| crystal | symmetry | case | theory | remark | incompressibility [GPa] | experimental value |
|---|---|---|---|---|---|---|
| niobium phosphide (NbP) | I4$_{1}$md | - | PBEsol | - | 203 | bulk modulus 207 GPa (synchrotron XRD in a diamond anvil cell) |
| akimotoite (magnesium metasilicate) | R$\bar{3}$ | - | rigid-ion Morse (force field) | - | 190 | bulk modulus 212 GPa (ilmenite structure, 298 K, adiabatic) |
| rocksalt hafnium carbide | - | - | LDA | - | 269 | bulk modulus 242 GPa (B1 NaCl, 298 K) |
| AuZn$_{3}$ | Pm$\bar{3}$m | - | r2SCAN | - | 116 | - |
| cubic perovskite strontium titanate | - | - | LAK | - | 179 | bulk modulus 174 GPa (cubic perovskite, adiabatic) |
| lithium aluminum telluride (LiAlTe$_{2}$) | R$\bar{3}$m | - | LDA | - | 43 | - |
| bcc niobium | - | - | PBE | - | 168 | bulk modulus 171.62 GPa (298 K) |
| Co$_{3}$Fe | Pm$\bar{3}$m | - | PET-OMat-S (machine-learned potential) | - | 183 | - |
| IrCoCu2Al4 | Cmm2 | - | MACE-MPA-0 (machine-learned potential) | - | 172 | - |
| Al4PAs3 | Pmm2 | - | SevenNet-l3i5 (machine-learned potential) | - | 72 | - |
| Bi$_{3}$In$_{2}$Sb | P$\bar{6}$m2 | - | PET-OMAD-S (machine-learned potential) | - | 43 | - |
| cubic PbZrO3 | Pm-3m | - | PBE+U | - | 156 | PbZrO3 (orthorhombic (I), Pbam): bulk modulus 154 GPa (K0' fixed at 4, Birch-Murnaghan fit, X-ray diffraction) |
| Al$_{2}$CoRh | P4/mmm | - | MACE-MPA-0 (machine-learned potential) | - | 197 | - |
| CMgNi$_{3}$ | Pm$\bar{3}$m | - | MACE-MPA-0 (machine-learned potential) | - | 167 | bulk modulus 156.9 GPa (powder, synchrotron XRD in a diamond anvil cell to 32 GPa) |
| GaInNSb | Pmm2 | - | MACE-MPA-0 (machine-learned potential) | doubtful: it relaxed to a cell whose proportions differ from the given one's by over 8% | 57 | - |
| rock-salt LaSe | Fm-3m | - | LDA | - | 84 | bulk modulus 74 GPa |
| Ga$_{3}$P$_{2}$Sb | I$\bar{4}$m2 | at the lattice parameters of Ga$_{3}$As$_{2}$Sb | PBEsol | - | 47 | - |
| wurtzite aluminum nitride | - | - | PBEsol | - | 202 | bulk modulus 210 GPa (wurtzite, 300 K) |
| In2PSb | P3m1 | - | PBE | - | 45 | - |
| B20 cobalt monosilicide | P2$_{1}$3 | - | MACE-MPA-0 (machine-learned potential) | - | 254 | bulk modulus 207 GPa |
| fcc titanium | - | - | CHGNet 0.3.0 (machine-learned potential) | - | 84 | Ti (hcp, P63/mmc): bulk modulus 107.3 GPa (single crystal, 298 K, adiabatic) |
| 2H-WS2 | P63/mmc | - | GFN1-xTB (tight binding) | doubtful: it relaxed to a cell whose proportions differ from the given one's by over 8% | 63 | bulk modulus 61 GPa |
| vanadium nitride (VN) | Fm$\bar{3}$m | - | CHGNet 0.3.0 (machine-learned potential) | - | 220 | VN (B1, Fm-3m): bulk modulus 268 GPa (film on MgO substrate) |
| rocksalt titanium nitride | - | - | RPBE | - | 262 | bulk modulus 282 GPa (powder, radial X-ray diffraction in a diamond-anvil cell at 54.7 degrees) |
| beta-LiPb | - | - | PBE+D3 | - | 37 | - |
| InN$_{4}$Sc$_{2}$Y | P2/m | - | PET-OMat-S (machine-learned potential) | - | 173 | - |
| InBNSb | P3m1 | - | LDA | - | 103 | - |
| Ga7AlSb3As5 | Cm | - | MACE-MPA-0 (machine-learned potential) | - | 54 | - |
| As$_{2}$In$_{4}$NP | R3m | - | PET-OMat-S (machine-learned potential) | - | 58 | - |
| Al$_{3}$As$_{2}$P | P3m1 | - | PBEsol | - | 77 | - |
| PtSiTa | F$\bar{4}$3m | - | MACE-MPA-0 (machine-learned potential) | - | 249 | - |
| Pb$_{3}$Si | P6$_{3}$mc | - | PBE | - | 30 | - |